Relaxed structures from a DFT study of Al on Si's site in SiO2 (P3221)

They can include metastable forms and reference structures, such as a clean host or a free molecule. Learned potentials proposed many of the starting structures, and made any amorphous part.

A periodic cell (AlO48Si23, charge +3), relaxed in HSE06 with forces of up to 0.14 eV/Å left:
72
Lattice="-4.9196 -8.521 0 -9.8392 0 0 0 0 -10.8317" pbc="T T T"
O -11.962 -6.021 -10.227
O -7.001 -5.985 -10.195
O -9.558 -1.859 -10.205
O -4.656 -1.691 -10.143
O -7.093 -2.575 -9.728
O -2.203 -2.533 -9.708
O -9.465 -6.652 -9.644
O -4.567 -6.728 -9.636
Si -10.952 -6.494 -9.062
Si -8.546 -2.374 -9.06
Si -6.036 -6.505 -9.009
Si -3.632 -2.238 -9.021
O -11.467 -7.917 -8.508
O -6.564 -7.898 -8.406
O -9.053 -3.752 -8.402
O -4.18 -3.612 -8.395
O -10.975 -5.422 -7.85
O -8.52 -1.267 -7.902
O -3.495 -1.139 -7.852
O -5.989 -5.41 -7.821
Al -12.493 -8.504 -7.24
Si -7.477 -8.507 -7.229
Si -10.015 -4.288 -7.215
Si -5.086 -4.223 -7.219
O -8.406 -7.353 -6.594
O -13.457 -7.242 -6.566
O -10.906 -3.091 -6.613
O -6.031 -3.095 -6.556
O -1.636 -0.597 -6.059
O -9.114 -4.893 -6.031
O -4.133 -4.774 -6.03
O -6.558 -0.603 -5.979
Si -8.564 -6.27 -5.413
Si -3.643 -6.166 -5.382
Si -10.965 -1.985 -5.435
Si -6.041 -2 -5.367
O -4.574 -1.795 -4.757
O -9.501 -1.748 -4.801
O -12.04 -5.969 -4.698
O -7.148 -5.969 -4.708
O -9.595 -6.844 -4.31
O -4.672 -6.7 -4.257
O -2.105 -2.497 -4.258
O -7.068 -2.468 -4.216
Si -11.015 -6.565 -3.601
Si -6.125 -6.492 -3.58
Si -8.548 -2.258 -3.604
Si -3.558 -2.277 -3.604
O -11.572 -7.942 -2.986
O -6.606 -7.883 -2.956
O -9.079 -3.653 -3.01
O -4.068 -3.675 -2.979
O -10.856 -5.49 -2.412
O -5.983 -5.373 -2.427
O -8.514 -1.162 -2.421
O -3.517 -1.166 -2.434
Si -9.95 -4.3 -1.822
Si -5.023 -4.235 -1.805
Si -7.574 -0.009 -1.801
Si -2.587 -0.013 -1.794
O -13.407 -7.369 -1.158
O -10.922 -3.187 -1.169
O -5.93 -3.053 -1.198
O -8.426 -7.4 -1.112
O -8.957 -4.861 -0.683
O -1.638 -0.658 -0.666
O -4.112 -4.857 -0.632
O -6.644 -0.606 -0.625
Si -13.442 -6.245 -0.003
Si -8.459 -6.232 0
Si -11.022 -2.052 -0.027
Si -6.078 -1.978 -0.006

A periodic cell (AlO48Si23, charge +3, net moment 4 μB), relaxed in HSE06 with forces of up to 0.16 eV/Å left:
72
Lattice="-4.9196 -8.521 0 -9.8392 0 0 0 0 -10.8317" pbc="T T T"
Si -13.481 -6.313 -10.796
O -9.535 -1.817 -10.259
O -11.984 -6.123 -10.174
O -6.962 -6.02 -10.222
O -4.649 -1.756 -10.193
O -7.088 -2.62 -9.761
O -9.44 -6.648 -9.66
O -4.559 -6.807 -9.565
O -2.187 -2.478 -9.64
Si -10.886 -6.423 -9.061
Si -8.507 -2.446 -9.075
Si -6.05 -6.534 -8.995
Si -3.664 -2.226 -9.01
O -11.481 -7.901 -8.512
O -9.093 -3.784 -8.452
O -6.616 -7.904 -8.379
O -4.16 -3.619 -8.377
O -8.634 -1.235 -8.048
O -3.604 -1.105 -7.861
O -10.954 -5.451 -7.797
O -5.997 -5.416 -7.825
Al -12.677 -8.517 -7.29
Si -7.559 -8.505 -7.215
Si -10.008 -4.271 -7.195
Si -5.088 -4.241 -7.236
O -8.505 -7.363 -6.582
O -10.922 -3.089 -6.625
O -6.07 -3.091 -6.596
O -13.445 -7.297 -6.402
O -6.481 -0.722 -6.21
O -1.704 -0.601 -6.056
O -9.068 -4.853 -6.034
O -4.176 -4.75 -5.99
Si -8.579 -6.256 -5.419
Si -3.565 -6.083 -5.374
Si -10.976 -1.977 -5.448
Si -6.006 -2.101 -5.333
O -9.488 -1.726 -4.867
O -7.106 -6.017 -4.776
O -4.555 -1.85 -4.753
O -12.011 -5.866 -4.649
O -9.576 -6.752 -4.253
O -4.613 -6.715 -4.203
O -2.067 -2.487 -4.231
O -7.069 -2.422 -4.21
Si -6.169 -6.532 -3.603
Si -3.52 -2.289 -3.583
Si -8.571 -2.219 -3.635
Si -10.99 -6.487 -3.538
O -11.577 -7.876 -2.98
O -6.606 -7.915 -2.97
O -9.071 -3.619 -3.022
O -3.976 -3.685 -2.921
O -5.851 -5.414 -2.506
O -8.536 -1.113 -2.47
O -3.538 -1.157 -2.434
O -10.868 -5.418 -2.34
Si -7.558 -8.514 -1.804
Si -9.891 -4.266 -1.807
Si -4.95 -4.256 -1.781
Si -7.57 -0.006 -1.813
O -8.45 -7.342 -1.171
O -5.947 -3.135 -1.228
O -13.427 -7.406 -1.133
O -10.812 -3.123 -1.085
O -8.903 -4.819 -0.666
O -6.645 -0.662 -0.665
O -4.112 -4.903 -0.571
O -1.693 -0.6 -0.636
Si -6.07 -2.032 -0.06
Si -8.425 -6.214 -0.018
Si -1.264 -1.985 -0.002

A periodic cell (AlO48Si23, net moment 1 μB), relaxed in HSE06 with forces of up to 0.38 eV/Å left:
72
Lattice="-4.9196 -8.521 0 -9.8392 0 0 0 0 -10.8317" pbc="T T T"
Si -3.621 -6.273 -10.826
Si -6.094 -2.003 -10.819
O -9.536 -1.859 -10.257
O -11.99 -6.075 -10.176
O -7.046 -6.001 -10.18
O -4.642 -1.745 -10.172
O -9.496 -6.736 -9.669
O -7.096 -2.545 -9.683
O -2.178 -2.517 -9.705
O -4.602 -6.752 -9.644
Si -8.571 -2.343 -9.053
Si -10.947 -6.52 -9.036
Si -6.056 -6.495 -9.001
Si -3.616 -2.249 -9.037
O -9.083 -3.758 -8.455
O -11.47 -7.962 -8.435
O -6.582 -7.875 -8.37
O -4.122 -3.625 -8.375
O -8.597 -1.269 -7.887
O -3.525 -1.125 -7.885
O -10.93 -5.468 -7.826
O -5.983 -5.373 -7.844
Al -12.636 -8.518 -7.212
Si -9.98 -4.299 -7.232
Si -5.062 -4.217 -7.206
Si -2.586 0 -7.221
O -8.443 -7.394 -6.559
O -13.519 -7.23 -6.571
O -10.907 -3.146 -6.599
O -6.016 -3.049 -6.62
O -9.046 -4.896 -6.064
O -1.665 -0.646 -6.071
O -4.169 -4.751 -5.977
O -6.56 -0.555 -5.998
Si -8.536 -6.273 -5.404
Si -3.654 -6.173 -5.393
Si -10.978 -2.026 -5.439
Si -6.034 -1.992 -5.412
O -12.015 -5.982 -4.762
O -9.522 -1.774 -4.799
O -4.58 -1.786 -4.776
O -7.098 -6.007 -4.738
O -9.561 -6.78 -4.27
O -7.068 -2.454 -4.268
O -2.128 -2.519 -4.262
O -4.616 -6.667 -4.189
Si -11.014 -6.521 -3.624
Si -6.082 -6.482 -3.578
Si -8.537 -2.252 -3.619
Si -3.577 -2.276 -3.607
O -11.536 -7.898 -2.969
O -6.574 -7.879 -2.95
O -9.042 -3.636 -2.978
O -4.108 -3.642 -2.946
O -8.477 -1.134 -2.463
O -3.517 -1.134 -2.47
O -10.901 -5.423 -2.45
O -6.034 -5.364 -2.415
Si -9.976 -4.271 -1.822
Si -5.056 -4.251 -1.79
Si -7.541 -0.002 -1.806
Si -2.587 -0.001 -1.807
O -13.398 -7.389 -1.151
O -10.955 -3.159 -1.198
O -5.98 -3.098 -1.163
O -8.433 -7.385 -1.143
O -9.031 -4.879 -0.663
O -1.658 -0.645 -0.66
O -4.125 -4.887 -0.632
O -6.621 -0.625 -0.636
Si -8.492 -6.245 -0.006
Si -11.003 -2.042 -0.034

A periodic cell (AlO48Si23, charge +2, net moment 3 μB), relaxed in HSE06 with forces of up to 0.12 eV/Å left:
72
Lattice="-4.9196 -8.521 0 -9.8392 0 0 0 0 -10.8317" pbc="T T T"
Si -13.453 -6.269 -10.817
Si -8.475 -6.242 -10.828
O -11.971 -6.065 -10.191
O -7.017 -6.009 -10.191
O -9.528 -1.795 -10.213
O -4.632 -1.726 -10.165
O -7.069 -2.566 -9.712
O -2.165 -2.489 -9.672
O -4.567 -6.757 -9.608
O -9.48 -6.708 -9.645
Si -8.528 -2.433 -9.105
Si -10.939 -6.488 -9.042
Si -6.046 -6.506 -9.005
Si -3.619 -2.229 -9.016
O -11.528 -7.899 -8.421
O -6.562 -7.891 -8.374
O -9.058 -3.762 -8.416
O -4.131 -3.618 -8.385
O -8.647 -1.256 -7.966
O -3.531 -1.121 -7.856
O -10.952 -5.438 -7.822
O -5.982 -5.389 -7.834
Al -12.606 -8.513 -7.214
Si -7.505 -8.507 -7.218
Si -10.005 -4.29 -7.194
Si -5.083 -4.205 -7.238
O -8.447 -7.368 -6.582
O -10.904 -3.103 -6.604
O -6.033 -3.055 -6.616
O -13.578 -7.246 -6.472
O -1.647 -0.605 -6.06
O -9.062 -4.878 -6.04
O -4.144 -4.736 -6.012
O -6.609 -0.596 -5.999
Si -8.545 -6.268 -5.416
Si -10.971 -1.991 -5.43
Si -6.023 -2.014 -5.389
Si -3.618 -6.07 -5.329
O -7.094 -6.002 -4.753
O -4.567 -1.793 -4.779
O -9.493 -1.742 -4.823
O -11.999 -5.946 -4.72
O -9.56 -6.783 -4.275
O -4.62 -6.72 -4.231
O -2.103 -2.493 -4.247
O -7.061 -2.445 -4.247
Si -10.979 -6.518 -3.577
Si -6.132 -6.509 -3.584
Si -3.559 -2.268 -3.603
Si -8.54 -2.238 -3.617
O -11.547 -7.892 -2.972
O -6.594 -7.9 -2.965
O -4.061 -3.663 -2.966
O -9.041 -3.631 -2.993
O -5.941 -5.391 -2.454
O -10.874 -5.417 -2.409
O -3.528 -1.151 -2.441
O -8.487 -1.132 -2.449
Si -12.468 -8.517 -1.8
Si -7.532 -8.518 -1.8
Si -9.927 -4.268 -1.808
Si -5.003 -4.246 -1.795
O -5.949 -3.096 -1.194
O -13.404 -7.379 -1.149
O -8.446 -7.371 -1.147
O -10.866 -3.13 -1.139
O -8.977 -4.854 -0.646
O -4.11 -4.875 -0.612
O -6.626 -0.622 -0.631
O -1.657 -0.611 -0.649
Si -6.053 -1.995 -0.026
Si -1.203 -2.001 -0.018

A periodic cell (AlO48Si23, charge -1), relaxed in DD-RSH-CAM with forces of up to 0.14 eV/Å left:
72
Lattice="-4.9196 -8.521 0 -9.8392 0 0 0 0 -10.8317" pbc="T T T"
Si -13.452 -6.28 -10.83
Si -8.517 -6.276 -10.827
Si -6.112 -2.023 -10.809
O -12.033 -5.996 -10.183
O -9.605 -1.859 -10.186
O -7.115 -6.016 -10.12
O -4.704 -1.764 -10.115
O -2.25 -2.498 -9.756
O -9.578 -6.707 -9.74
O -4.663 -6.713 -9.714
O -7.163 -2.513 -9.731
Si -11.016 -6.531 -9.055
Si -6.061 -6.46 -9.004
Si -8.586 -2.291 -9.022
Si -3.635 -2.219 -9.027
O -11.501 -7.884 -8.469
O -9.068 -3.695 -8.414
O -6.547 -7.808 -8.315
O -4.111 -3.548 -8.303
O -10.909 -5.408 -7.912
O -5.937 -5.32 -7.899
O -8.546 -1.227 -7.891
O -3.457 -1.072 -7.943
Si -9.965 -4.316 -7.258
Si -5.045 -4.204 -7.185
Al -7.567 0 -7.221
Si -2.536 0.001 -7.221
O -13.465 -7.291 -6.555
O -8.375 -7.447 -6.501
O -10.856 -3.199 -6.545
O -5.989 -3.11 -6.532
O -9.033 -4.973 -6.138
O -1.629 -0.713 -6.127
O -4.151 -4.826 -6.027
O -6.585 -0.637 -5.971
Si -8.556 -6.302 -5.415
Si -3.667 -6.229 -5.421
Si -10.981 -2.061 -5.439
Si -6.098 -1.99 -5.387
O -12.084 -6.009 -4.712
O -7.17 -6.023 -4.685
O -9.582 -1.809 -4.729
O -4.659 -1.817 -4.703
O -9.624 -6.758 -4.328
O -4.686 -6.664 -4.258
O -7.114 -2.528 -4.26
O -2.195 -2.505 -4.322
Si -11.032 -6.498 -3.633
Si -6.099 -6.45 -3.587
Si -8.532 -2.242 -3.613
Si -3.597 -2.245 -3.616
O -11.506 -7.83 -2.904
O -6.552 -7.809 -2.893
O -9.037 -3.576 -2.908
O -4.078 -3.571 -2.88
O -10.865 -5.37 -2.518
O -5.99 -5.309 -2.481
O -8.427 -1.086 -2.516
O -3.46 -1.083 -2.527
Si -9.952 -4.279 -1.816
Si -5.031 -4.241 -1.795
Si -7.506 0 -1.806
Si -2.55 0 -1.806
O -13.346 -7.434 -1.096
O -8.378 -7.435 -1.085
O -10.911 -3.211 -1.132
O -5.943 -3.149 -1.094
O -9.002 -4.949 -0.729
O -4.119 -4.946 -0.701
O -6.589 -0.692 -0.705
O -1.636 -0.712 -0.716
Si -11.019 -2.071 -0.024

A periodic cell (AlO48Si23, net moment 1 μB), relaxed in DD-RSH-CAM with forces of up to 0.12 eV/Å left:
72
Lattice="-4.9196 -8.521 0 -9.8392 0 0 0 0 -10.8317" pbc="T T T"
Si -6.1 -2.035 -10.823
O -9.597 -1.897 -10.225
O -12.084 -6.105 -10.125
O -7.116 -5.99 -10.115
O -4.702 -1.76 -10.113
O -2.241 -2.51 -9.754
O -9.566 -6.699 -9.748
O -4.69 -6.745 -9.717
O -7.15 -2.531 -9.739
Si -10.955 -6.406 -9.086
Si -8.578 -2.298 -9.064
Si -6.077 -6.457 -8.993
Si -3.63 -2.226 -9.03
O -11.449 -7.885 -8.425
O -9.052 -3.671 -8.386
O -6.576 -7.801 -8.312
O -4.099 -3.561 -8.308
O -8.543 -1.162 -7.99
O -10.875 -5.398 -7.885
O -5.929 -5.323 -7.889
O -3.474 -1.072 -7.945
Si -7.477 -8.518 -7.216
Si -9.934 -4.277 -7.213
Si -5.043 -4.198 -7.187
Al -7.686 -0.049 -7.094
O -13.47 -7.24 -6.568
O -5.99 -3.093 -6.555
O -8.413 -7.441 -6.512
O -10.855 -3.18 -6.532
O -9.023 -4.96 -6.108
O -1.645 -0.701 -6.12
O -4.153 -4.794 -6.008
O -6.544 -0.625 -6.007
Si -8.554 -6.308 -5.4
Si -3.668 -6.192 -5.404
Si -10.987 -2.04 -5.421
Si -6.075 -1.991 -5.395
O -12.075 -6.007 -4.717
O -7.16 -6.044 -4.687
O -9.568 -1.783 -4.747
O -4.646 -1.819 -4.711
O -9.624 -6.768 -4.319
O -4.674 -6.667 -4.256
O -7.115 -2.506 -4.288
O -2.181 -2.496 -4.299
Si -11.033 -6.508 -3.628
Si -6.092 -6.468 -3.584
Si -3.596 -2.252 -3.607
Si -8.531 -2.246 -3.624
O -11.518 -7.844 -2.911
O -6.547 -7.83 -2.899
O -9.045 -3.586 -2.936
O -4.074 -3.591 -2.891
O -10.868 -5.389 -2.507
O -5.984 -5.333 -2.469
O -8.426 -1.112 -2.508
O -3.473 -1.093 -2.515
Si -9.963 -4.274 -1.836
Si -5.022 -4.256 -1.802
Si -7.511 -0.018 -1.81
Si -2.551 -0.008 -1.81
O -10.935 -3.216 -1.153
O -13.362 -7.454 -1.106
O -8.369 -7.422 -1.095
O -5.928 -3.154 -1.107
O -4.104 -4.956 -0.696
O -9.024 -4.933 -0.723
O -6.596 -0.689 -0.687
O -1.644 -0.711 -0.71
Si -8.492 -6.255 -0.025
Si -3.665 -6.315 -0.013
Si -11.028 -2.078 -0.04

A periodic cell (AlO48Si23, charge +1), relaxed in DD-RSH-CAM with forces of up to 0.25 eV/Å left:
72
Lattice="-4.9196 -8.521 0 -9.8392 0 0 0 0 -10.8317" pbc="T T T"
O -12.035 -6.029 -10.156
O -9.602 -1.841 -10.181
O -7.081 -6.015 -10.143
O -4.698 -1.734 -10.106
O -9.544 -6.657 -9.709
O -4.635 -6.733 -9.687
O -7.136 -2.525 -9.744
O -2.239 -2.482 -9.738
Si -10.964 -6.434 -9.064
Si -8.568 -2.347 -9.096
Si -6.056 -6.477 -9.016
Si -3.63 -2.202 -9.023
O -11.462 -7.838 -8.436
O -9.045 -3.672 -8.372
O -6.544 -7.821 -8.323
O -4.112 -3.544 -8.317
O -8.47 -1.212 -7.96
O -10.909 -5.372 -7.884
O -5.932 -5.344 -7.898
O -3.479 -1.066 -7.921
Al -12.487 -8.495 -7.247
Si -7.468 -8.504 -7.221
Si -9.963 -4.277 -7.208
Si -5.03 -4.231 -7.226
O -8.394 -7.42 -6.518
O -13.383 -7.29 -6.478
O -10.857 -3.151 -6.54
O -5.976 -3.144 -6.528
O -9.043 -4.949 -6.105
O -4.125 -4.838 -6.056
O -6.567 -0.707 -6.06
O -1.632 -0.673 -6.117
Si -8.555 -6.292 -5.407
Si -6.052 -2.079 -5.357
Si -10.99 -2.019 -5.425
Si -3.654 -6.17 -5.332
O -12.066 -5.983 -4.678
O -7.17 -6.009 -4.68
O -9.575 -1.756 -4.742
O -4.65 -1.812 -4.701
O -9.627 -6.778 -4.333
O -4.696 -6.673 -4.258
O -7.141 -2.464 -4.282
O -2.184 -2.478 -4.303
Si -11.006 -6.502 -3.597
Si -6.12 -6.453 -3.571
Si -8.57 -2.214 -3.598
Si -3.583 -2.244 -3.588
O -11.52 -7.85 -2.928
O -6.578 -7.81 -2.893
O -9.057 -3.563 -2.929
O -4.074 -3.59 -2.901
O -10.842 -5.392 -2.477
O -5.977 -5.313 -2.473
O -8.439 -1.088 -2.488
O -3.485 -1.088 -2.502
Si -12.43 -8.516 -1.8
Si -7.488 -8.518 -1.796
Si -9.941 -4.27 -1.807
Si -5.017 -4.245 -1.792
O -13.344 -7.417 -1.104
O -8.398 -7.433 -1.073
O -10.903 -3.213 -1.11
O -5.92 -3.126 -1.116
O -8.976 -4.922 -0.721
O -4.112 -4.936 -0.679
O -6.594 -0.67 -0.685
O -1.637 -0.704 -0.717
Si -13.465 -6.283 0
Si -8.489 -6.256 -0.008
Si -1.192 -2.058 -0.026
Si -6.081 -2.009 -0.002

A periodic cell (AlO48Si23, charge +1, net moment 2 μB), relaxed in DD-RSH-CAM with forces of up to 0.12 eV/Å left:
72
Lattice="-4.9196 -8.521 0 -9.8392 0 0 0 0 -10.8317" pbc="T T T"
O -12.046 -6.066 -10.165
O -9.594 -1.883 -10.218
O -7.062 -6.006 -10.143
O -4.711 -1.732 -10.107
O -7.141 -2.56 -9.766
O -9.528 -6.65 -9.732
O -4.624 -6.746 -9.668
O -2.241 -2.482 -9.746
Si -10.93 -6.353 -9.111
Si -8.571 -2.352 -9.099
Si -6.05 -6.471 -9.003
Si -3.632 -2.197 -9.034
O -11.415 -7.826 -8.393
O -9.055 -3.706 -8.403
O -6.552 -7.809 -8.314
O -4.109 -3.538 -8.317
O -8.488 -1.229 -7.998
O -10.898 -5.397 -7.867
O -5.919 -5.339 -7.889
O -3.489 -1.058 -7.929
Al -12.672 -8.504 -7.232
Si -7.476 -8.504 -7.218
Si -9.941 -4.274 -7.211
Si -5.018 -4.223 -7.215
O -5.987 -3.113 -6.552
O -8.407 -7.424 -6.512
O -10.846 -3.156 -6.546
O -13.39 -7.266 -6.442
O -9.035 -4.95 -6.099
O -6.478 -0.727 -6.143
O -1.641 -0.685 -6.12
O -4.137 -4.794 -6.02
Si -8.557 -6.297 -5.396
Si -10.983 -2.025 -5.431
Si -3.654 -6.153 -5.332
Si -6.025 -2.148 -5.315
O -9.561 -1.755 -4.759
O -7.171 -6.013 -4.674
O -12.069 -5.943 -4.654
O -4.636 -1.825 -4.68
O -9.642 -6.78 -4.333
O -2.167 -2.489 -4.3
O -7.14 -2.445 -4.262
O -4.687 -6.634 -4.227
Si -11.021 -6.495 -3.591
Si -6.112 -6.445 -3.564
Si -3.557 -2.26 -3.569
Si -8.582 -2.218 -3.592
O -11.539 -7.859 -2.942
O -6.561 -7.813 -2.896
O -9.071 -3.573 -2.939
O -4.061 -3.608 -2.897
O -6.005 -5.303 -2.458
O -8.453 -1.092 -2.484
O -3.465 -1.094 -2.497
O -10.833 -5.418 -2.443
Si -12.441 -8.519 -1.801
Si -7.467 -8.517 -1.797
Si -9.947 -4.27 -1.804
Si -5.024 -4.243 -1.794
O -13.359 -7.417 -1.111
O -8.377 -7.421 -1.084
O -10.932 -3.222 -1.13
O -5.912 -3.102 -1.147
O -8.967 -4.901 -0.714
O -4.132 -4.933 -0.666
O -6.615 -0.659 -0.666
O -1.626 -0.701 -0.712
Si -3.649 -6.287 -0.009
Si -8.459 -6.238 -0.028
Si -11.026 -2.067 -0.035
Si -6.096 -2.016 -0.006

A periodic cell (AlO48Si23, charge +3), relaxed in DD-RSH-CAM with forces of up to 0.15 eV/Å left:
72
Lattice="-4.9196 -8.521 0 -9.8392 0 0 0 0 -10.8317" pbc="T T T"
Si -6.094 -1.987 -10.831
Si -10.894 -2.101 -10.615
O -12.026 -5.702 -10.251
O -4.638 -1.805 -10.233
O -7.032 -6.111 -10.132
O -9.598 -6.516 -9.871
O -4.539 -6.707 -9.804
O -9.589 -1.654 -9.749
O -2.217 -2.482 -9.612
O -7.063 -2.439 -9.633
Si -11.012 -6.294 -9.169
Si -5.933 -6.545 -9.058
Si -3.668 -2.169 -9.026
Si -8.438 -2.358 -8.911
O -11.581 -7.669 -8.656
O -6.447 -7.898 -8.401
O -8.909 -3.709 -8.283
O -4.224 -3.41 -8.205
O -3.577 -0.923 -8.034
O -5.789 -5.468 -7.919
O -10.862 -5.317 -7.914
O -8.112 -1.38 -7.476
Si -7.492 -8.453 -7.315
Al -12.345 -8.234 -7.322
Si -4.934 -4.363 -7.167
Si -9.932 -4.26 -7.177
O -6.763 -1.339 -6.945
O -8.352 -7.298 -6.631
O -10.773 -3.071 -6.556
O -3.862 -5.021 -6.204
O -6 -3.631 -6.232
O -1.714 -0.641 -6.188
O -13.035 -7.511 -6.025
O -9.065 -4.907 -6.016
Si -6.354 -2.291 -5.518
Si -1.405 -2.021 -5.461
Si -8.518 -6.271 -5.43
Si -13.358 -6.199 -5.213
O -5.128 -1.621 -4.774
O -7.147 -6.088 -4.656
O -2.71 -2.553 -4.725
O -7.651 -2.315 -4.666
O -9.592 -6.78 -4.353
O -12.003 -5.813 -4.433
O -10.136 -1.702 -4.37
O -4.657 -6.534 -4.159
Si -3.941 -2.171 -3.796
Si -8.81 -2.069 -3.603
Si -10.897 -6.496 -3.509
Si -6.113 -6.494 -3.517
O -4.459 -3.491 -3.072
O -11.373 -7.852 -2.87
O -6.501 -7.882 -2.859
O -9.045 -3.457 -2.851
O -3.484 -1.109 -2.693
O -8.425 -0.961 -2.545
O -6.113 -5.372 -2.386
O -10.699 -5.398 -2.345
Si -2.479 -0.205 -1.852
Si -12.386 -8.463 -1.796
Si -5.191 -4.185 -1.837
Si -9.746 -4.272 -1.718
O -13.229 -7.258 -1.194
O -6.119 -3.13 -1.103
O -8.632 -5.19 -1.013
O -8.273 -7.732 -0.946
O -4.157 -4.813 -0.8
O -1.53 -1.004 -0.841
O -10.471 -3.391 -0.635
O -6.641 -0.646 -0.64
Si -3.569 -6.117 -0.107
Si -8.387 -6.447 -0.037

A periodic cell (AlO48Si23, charge +3), relaxed in DD-RSH-CAM with forces of up to 0.19 eV/Å left:
72
Lattice="-4.9196 -8.521 0 -9.8392 0 0 0 0 -10.8317" pbc="T T T"
Si -10.922 -2.057 -10.603
O -12.028 -5.701 -10.302
O -6.967 -6.143 -10.179
O -4.652 -1.811 -10.227
O -9.581 -6.405 -9.908
O -4.502 -6.74 -9.727
O -9.604 -1.638 -9.742
O -2.229 -2.481 -9.602
O -7.083 -2.435 -9.648
Si -11.017 -6.238 -9.203
Si -5.93 -6.59 -9.052
Si -3.686 -2.19 -9.017
Si -8.445 -2.329 -8.903
O -11.528 -7.636 -8.675
O -6.468 -7.937 -8.402
O -8.897 -3.672 -8.247
O -4.237 -3.452 -8.217
O -3.613 -0.959 -8.009
O -5.864 -5.485 -7.923
O -10.873 -5.273 -7.94
O -8.065 -1.34 -7.476
Si -7.523 -8.468 -7.318
Al -12.188 -8.229 -7.307
Si -4.975 -4.403 -7.197
Si -9.941 -4.242 -7.168
O -6.708 -1.373 -6.96
O -8.408 -7.296 -6.687
O -10.79 -3.061 -6.546
O -3.895 -5.131 -6.271
O -5.965 -3.655 -6.196
O -1.776 -0.633 -6.156
O -9.114 -4.921 -5.992
O -12.737 -7.514 -5.913
Si -8.514 -6.289 -5.464
Si -6.327 -2.306 -5.508
Si -1.418 -2.006 -5.453
Si -13.417 -6.267 -5.254
O -7.121 -6.133 -4.728
O -2.682 -2.59 -4.677
O -7.637 -2.302 -4.676
O -5.107 -1.648 -4.743
O -11.94 -5.767 -4.474
O -9.585 -6.828 -4.369
O -10.112 -1.669 -4.407
O -4.625 -6.575 -4.14
Si -3.917 -2.191 -3.763
Si -8.809 -2.071 -3.628
Si -6.121 -6.493 -3.545
Si -10.799 -6.557 -3.425
O -4.416 -3.521 -3.038
O -11.438 -7.868 -2.894
O -6.49 -7.877 -2.867
O -9.075 -3.476 -2.901
O -3.485 -1.109 -2.672
O -8.441 -1.002 -2.526
O -6.175 -5.336 -2.449
O -10.684 -5.421 -2.33
Si -2.491 -0.167 -1.859
Si -12.431 -8.477 -1.781
Si -9.841 -4.206 -1.763
Si -5.216 -4.211 -1.833
O -13.276 -7.282 -1.184
O -8.33 -7.606 -1.076
O -6.127 -3.122 -1.121
O -8.593 -4.954 -0.847
O -4.229 -4.861 -0.77
O -1.577 -0.945 -0.798
O -10.499 -3.361 -0.635
O -6.645 -0.641 -0.645
Si -3.596 -6.146 -0.079
Si -8.338 -6.461 -0.008
Si -6.101 -1.989 -0.008

A periodic cell (AlO48Si23, charge +2, net moment 1 μB), relaxed in DD-RSH-CAM with forces of up to 0.13 eV/Å left:
72
Lattice="-4.9196 -8.521 0 -9.8392 0 0 0 0 -10.8317" pbc="T T T"
Si -13.451 -6.266 -10.824
O -12.02 -5.99 -10.187
O -9.598 -1.833 -10.19
O -7.085 -6.02 -10.148
O -4.681 -1.714 -10.123
O -9.548 -6.677 -9.71
O -4.611 -6.745 -9.665
O -7.101 -2.496 -9.73
O -2.217 -2.465 -9.731
Si -8.569 -2.454 -9.195
Si -10.982 -6.453 -9.078
Si -6.055 -6.488 -9.032
Si -3.619 -2.189 -9.037
O -11.498 -7.803 -8.408
O -4.116 -3.539 -8.35
O -6.525 -7.832 -8.319
O -8.992 -3.684 -8.33
O -10.918 -5.359 -7.91
O -5.925 -5.358 -7.901
O -8.611 -1.237 -7.949
O -3.486 -1.074 -7.907
Al -12.455 -8.485 -7.293
Si -5.029 -4.226 -7.266
Si -7.466 -8.508 -7.224
Si -9.973 -4.304 -7.204
O -5.972 -3.134 -6.551
O -8.394 -7.43 -6.515
O -13.515 -7.301 -6.465
O -10.836 -3.145 -6.549
O -9.053 -4.959 -6.092
O -4.096 -4.828 -6.098
O -1.615 -0.673 -6.122
O -6.595 -0.714 -5.958
Si -8.552 -6.303 -5.404
Si -10.976 -2.019 -5.428
Si -6.003 -2.189 -5.294
Si -3.665 -6.066 -5.243
O -9.538 -1.741 -4.777
O -12.042 -6.005 -4.696
O -7.161 -6.005 -4.691
O -4.608 -1.846 -4.696
O -9.621 -6.797 -4.329
O -4.708 -6.686 -4.262
O -7.149 -2.46 -4.274
O -2.146 -2.486 -4.288
Si -10.986 -6.512 -3.576
Si -6.144 -6.457 -3.558
Si -3.54 -2.264 -3.559
Si -8.586 -2.216 -3.585
O -11.544 -7.856 -2.945
O -6.584 -7.826 -2.906
O -9.068 -3.572 -2.936
O -4.059 -3.624 -2.914
O -10.84 -5.396 -2.465
O -5.976 -5.309 -2.48
O -8.454 -1.08 -2.49
O -3.475 -1.107 -2.478
Si -12.449 -8.502 -1.797
Si -7.495 -8.505 -1.789
Si -9.945 -4.267 -1.796
Si -5.018 -4.244 -1.786
O -13.358 -7.398 -1.109
O -8.411 -7.404 -1.102
O -10.902 -3.182 -1.133
O -5.916 -3.1 -1.146
O -8.984 -4.891 -0.685
O -4.14 -4.923 -0.654
O -6.613 -0.654 -0.681
O -1.637 -0.667 -0.698
Si -8.505 -6.254 -0.003
Si -6.056 -1.985 -0.028
Si -1.205 -2.039 -0.043
